Calculated properties

At the GGA-PBE level, tetragonal potassium hyperoxide shows a volume of 17.7 Å3/atom. As measured, it has a volume of 18.16 Å³/atom (diffraction).
According to r²SCAN, La3S4 (I-43d, cubic) has a volume of 24.0 Å3/atom. Experiment gives it a volume of 23.76 Å³/atom (diffraction).
At the vdW-DF-cx level, Tl2CeP2S7 (P21/c, monoclinic) shows a volume of 24.5 Å3/atom. When it is measured, the volume is 25.06 Å³/atom (175 K, diffraction).
According to revTPSS, CsCl-type ammonium chloride (P-43m, cubic) has a volume of 9.6 Å3/atom.
At the GGA-PBE level, spinel disodium molybdate shows a volume of 14.0 Å3/atom. Experimentally, it has a volume of 13.50 Å³/atom (298 K, diffraction).
At the r²SCAN level, HgCr2S4 (Fd-3m) shows a volume of 19.5 Å3/atom.
At the RPBE level, B2 TmAu shows a volume of 23.1 Å3/atom. In the lab, TmAu (Pm-3m) shows a volume of 21.80 Å³/atom (diffraction).
According to BLYP, YCrO4 (I41/amd) has a volume of 13.8 Å3/atom. When YCrO4 (I41/amd) is measured, the volume is 13.17 Å³/atom (diffraction).
At the GGA-PBEsol level, PtTe (R-3m, rhombohedral) shows a volume of 22.5 Å3/atom. When it is measured, the volume is 22.65 Å³/atom (diffraction).
At the BEEF-vdW level, AgPd(IO3)3 (P-1, triclinic) shows a volume of 17.6 Å3/atom. In experiments on it, the volume is 15.61 Å³/atom (173 K, diffraction).
According to BLYP, OsSb2 (Pnnm) has a volume of 23.5 Å3/atom. Experimentally, it has a volume of 21.24 Å³/atom (298 K, diffraction).
At the r²SCAN+U level, tistarite (dititanium trioxide) shows a volume of 10.8 Å3/atom. In the lab, it shows a volume of 10.44 Å³/atom (diffraction).
According to vdW-DF3-opt2, antifluorite Rb2S (Fm-3m) has a volume of 37.9 Å3/atom. In the lab, it shows a volume of 37.31 Å³/atom (diffraction).
According to r²SCAN+rVV10, Pd2Ga (Pnma) has a volume of 14.4 Å3/atom. Experiment gives it a volume of 14.54 Å³/atom (diffraction).
According to AM05, cerium hexaboride (CeB6) (Pm-3m, cubic) has a volume of 9.8 Å3/atom. Experimentally, it has a volume of 10.16 Å³/atom (338 K, diffraction).
At the PBE+D3 level, α-lithium iridate (C2/m, monoclinic) shows a volume of 8.9 Å3/atom.
At the rev-vdW-DF2 level, half-Heusler LuPtBi (F-43m, cubic) shows a volume of 24.3 Å3/atom.
According to GGA-PBEsol, Bi12SiO20 (I23) has a volume of 15.5 Å3/atom. When Bi12SiO20 (I23) is measured, the volume is 15.63 Å³/atom (diffraction).
At the vdW-DF-cx level, Heusler Ni2NbSn shows a volume of 14.4 Å3/atom. Measurements on Ni2NbSn (Fm-3m) find a volume of 14.74 Å³/atom (diffraction).
According to vdW-DF3-opt2, NaSb (P21/c) has a volume of 29.3 Å3/atom. Experimentally, it has a volume of 29.80 Å³/atom (diffraction).
At the GGA-PBE level, Tl4Nb2S11 (P-1, triclinic) shows a volume of 28.4 Å3/atom. Measurements on it find a volume of 25.44 Å³/atom (diffraction).
At the r²SCAN level, KEuSiS4 (P21, monoclinic) shows a volume of 25.8 Å3/atom. Measurements on it find a volume of 24.64 Å³/atom (170 K, diffraction).
According to r²SCAN+D4, rock-salt sodium fluoride has a volume of 12.1 Å3/atom. In the lab, it shows a volume of 12.44 Å³/atom (303 K, diffraction).
According to MS2, D03 triiron aluminide has a volume of 11.2 Å3/atom.